DFT results

Within MACE-MPA-0 (machine-learned potential), FeTi (Pm-3m) is found to have an E_form of -0.41 eV atom⁻¹. In experiments on it, the formation enthalpy is -45 kJ/mol (298 K, solution calorimetry in liquid Al).
the As2B3Sb (11-20) surface (P3m1) (3.5 Å slab) was studied in DFT-r2SCAN, where its mean nearest-neighbor separation equals 2.011 Å, its separation of the film's two opposite outermost atomic planes equals 2.459 Å and its smallest interatomic separation equals 1.961 Å.
Within DFT-HSE06, a sheet of HfZrS4 is found to have a calculated E_gap of 2.02 eV.
Within PW91, the (100) surface of Nb2AsP (Imm2) (8.4 Å film) (remark: doubtful: it includes the strain energy of another functional's geometry) is found to have a surface formation energy of 2.40 J/m2.
KS2Sb (C2/c) was studied in DFT (LDA), where its calculated E_gap equals 1.41 eV. Experimentally, it has a band gap of 1.67 eV (polycrystal, 300 K, database entry flagged as not calculated).
the AlB3N4 (11-20) surface (P3m1) (6.7 Å slab) was studied in HSE06@PBE, where its calculated smallest direct gap equals 3.519 eV.
Within DFT-PBE, Cd3S2Se2Zn (Fmm2) is found to have a theoretical density of 4.941 g/cm3, a mean nearest-neighbor separation of 2.484 Å, a unit-cell edge length a of 8.383 Å, a cell parameter along the b axis of 8.440 Å, a length of lattice vector c of 11.87 Å and an average distance d_avg from Cd to the 4 nearest atoms of 2.625 Å.
Within DFT-PBE, the CNTi2 (0 1 0) surface (Pmmn) (8.5 Å slab) (remark: doubtful: it includes the strain energy of another functional's geometry) is found to have a surface formation energy of 1.31 J/m2.
Within DFT (LDA), an Al atom occupying a Ge lattice site (Al_Ge) in GeN4SiSn (Imma) (substitution level 1/4) (remark: doubtful: it includes the strain energy of another functional's geometry) is found to have a substitutional energy of -1.11 eV.
Within DFT-PBE, the neutral Ti self-interstitial (Ti_i) in NTiW (P31m) (27-atom supercell, elemental reference states) is found to have a ΔEf of 6.60 eV.
Within MACE-MPA-0 (machine-learned potential), AuCl2CsI (Fmmm) is found to have a max. Γ phonon freq. (computed cell) of 315.7 1/cm.
A 2D form of tetradymite-type Sb2SeTe2 (R-3m) (1 layer thick) was studied in r2SCAN+D4, where its IP equals 5.01 eV.
The (0001) surface of WRh3 (P63/mmc) (6.5 Å film) was studied in DFT-PBEsol, where its surface formation energy equals 2.78 J/m2.
Ba2HfO6Ta (P4/mmm) was studied in DFT-r2SCAN (remark: doubtful: it includes the strain energy of another functional's geometry), where its E_form equals -3.45 eV atom⁻¹.
the AgBrClNa (11-20) surface (R3m) (6.2 Å slab) was studied in DFT-HSE06, where its calculated E_gap equals 3.87 eV.
Within PBE+D3(BJ), the (11-20) surface of AuCu2 (P-3m1) (6.8 Å film) (remark: doubtful: it includes the strain energy of another functional's geometry) is found to have a surface formation energy of 1.88 J/m2.
Within PBE+D3(BJ), BiSbSe2Te (P2/m) is found to have a unit-cell edge length a of 7.235 Å, a cell parameter along the b axis of 4.165 Å, a length of lattice vector c of 9.916 Å, a theoretical density of 7.062 g/cm3, a mean nearest-neighbor separation of 2.893 Å and an angle β between the conventional lattice vectors a and c of 104.1 degrees.
Within DFT-PBEsol, the Al3InN4 (0 1 0) surface (Cm) (8.0 Å slab) is found to have a mean nearest-neighbor separation of 1.880 Å, a separation of the film's two opposite outermost atomic planes of 6.793 Å and a smallest interatomic separation of 1.797 Å.
Within PBEsol+D3, BaGa2H2 (P-3m1) is found to have a density of states within about 0.4 eV of the Fermi energy of 0.072 states/eV per atom.
the L10 AuPd (1 1 0) surface (P4/mmm) (12.0 Å slab) was studied in DFT-PBEsol (remark: doubtful), where its density of states within about 0.2 eV of the Fermi energy equals 0.730 states/eV per atom.
the FeNi2Pt2 (10-11) surface (R-3m) (4.6 Å slab) was studied in DFT-PBEsol, where its density of states within about 0.2 eV of the Fermi energy equals 1.266 states/eV per atom, its electron spin polarization in an energy window around EF equals -35.26 % and its maximum atom-resolved spin moment equals 2.797 Bohr magnetons.
InLaPtSi2 (Pmm2) was studied in revPBE, where its density of states within about 0.4 eV of the Fermi energy equals 0.344 states/eV per atom.
A 2D form of BrClN2Ti2 (Pmm2) (1 layer thick) was studied in DFT (LDA) (remark: doubtful: it includes the strain energy of another functional's geometry), where its E_form equals -1.99 eV atom⁻¹.
The (100) surface of B19 WIr (Pmma) (4.4 Å film) was studied in DFT-r2SCAN, where its density of states within about 0.2 eV of the Fermi energy equals 0.835 states/eV per atom.